Calculated properties

Mn4CuAgGa2 in Pm by HSE06 -> calculated electronic band gap 0.00 eV
LaZnP in P63/mmc by HSE06 -> calculated electronic band gap 0.00 eV
Cd2LaInSi in I4mm, in the unit cell of Mg2LaInSi by M06-SX -> calculated electronic band gap 0.00 eV
CrAs2 (chromium diarsenide) in Pa-3 by PBEsol+DMFT -> calculated electronic band gap 0.00 eV
Na3Mn2BiO6 in C2, under biaxial strain of +2.25% in the (001) plane by HSE06 -> calculated electronic band gap 2.29 eV
Au3PSe4 in Pmn21 by HLE17 -> calculated electronic band gap 0.22 eV
W2SO5 in P4mm by LDA -> calculated electronic band gap 0.42 eV
Ag8Al3Ga3 in Pm, Pm atomic arrangement with 58% mixed pairs by HSE12s -> calculated electronic band gap 0.00 eV
Zn4HgSeTe4 in I4mm by HSE06 -> calculated electronic band gap 0.00 eV
Ti2Ta2Nb2C3 in C2/m, under uniaxial strain of +0.75% in the [100] direction by TASK -> calculated electronic band gap 0.00 eV
HfZrIr2Co2In2 in P-4m2, under biaxial strain of -2.4% in the (001) plane by HSE06 -> calculated electronic band gap 0.00 eV
W3VCrN5 in R3m, at 1.5 GPa by HSE12s (remark: not the ground state) -> calculated electronic band gap 0.00 eV
VHfS2Se2 in C2/m by PBEsol+DMFT -> calculated electronic band gap 0.00 eV
C7H6N2 in P21, at 0.5 GPa by sX-LDA -> calculated electronic band gap 3.88 eV
GaAl4N2P3 in I-4m2, under uniaxial strain of +0.5% in the [001] direction by HSE06 -> calculated electronic band gap 0.57 eV
Co4Si in I4/m, spins ferromagnetic by HSE06 -> calculated electronic band gap 0.00 eV
chalcopyrite zinc tin antimonide by HISS -> calculated electronic band gap 0.91 eV; vs measured: band gap 0.4 eV (chalcopyrite, 298 K)
CsGaBr6 in P1 by HSE06@PBE -> calculated electronic band gap 3.38 eV
MgAuSb in F-43m, -2% biaxial strain in the (001) plane by HSEsol -> calculated electronic band gap 0.00 eV
C8H10N2O6 in P1, at 4.5 GPa by evGW0@r2SCAN -> calculated electronic band gap 5.22 eV
Pd3Bi2Se2 in C2/m by BLYP -> calculated electronic band gap 0.00 eV; vs measured: band gap 0 eV (a metal, no gap)
FeB in Cmcm, +0.5% uniaxial strain along [010] by PBEsol+DMFT -> calculated electronic band gap 0.00 eV; vs measured: unstrained FeB (Pnma): band gap 0 eV (a metal, no gap)
Rb2AsSnH in P21/m by PBEsol+D3(BJ) -> calculated electronic band gap 0.36 eV
CaIn2Sb in P4/mmm, at 4.5 GPa by HISS -> calculated electronic band gap 0.00 eV
LiMnZrS4 in Imma by HSE06 -> calculated electronic band gap 0.00 eV
Pb5SnS5Te in P3m1, under biaxial strain of -0.5% in the (0001) plane by HSE03 -> calculated electronic band gap 0.23 eV
Ag3Al5 in Cm by HSE06 -> calculated electronic band gap 0.00 eV
Pd5In2 in Cccm by r2SCAN-L -> calculated electronic band gap 0.00 eV
Ca2TiS2Se2 in I4/mmm, on the lattice of Ca2HfS2Se2 by r²SCAN -> calculated electronic band gap 0.00 eV
face-centered cubic metallic rhodium, under biaxial strain of +2% in the (110) plane by HISS -> calculated electronic band gap 0.00 eV; vs measured: unstrained Rh (Fm-3m): band gap 0 eV (a metal, no gap)
LaHgSbS in R-3m, under biaxial strain of -2.4% in the (0001) plane by HSE06 -> calculated electronic band gap 0.24 eV
GaAlBP3 in Cm by M06-SX -> calculated electronic band gap 1.58 eV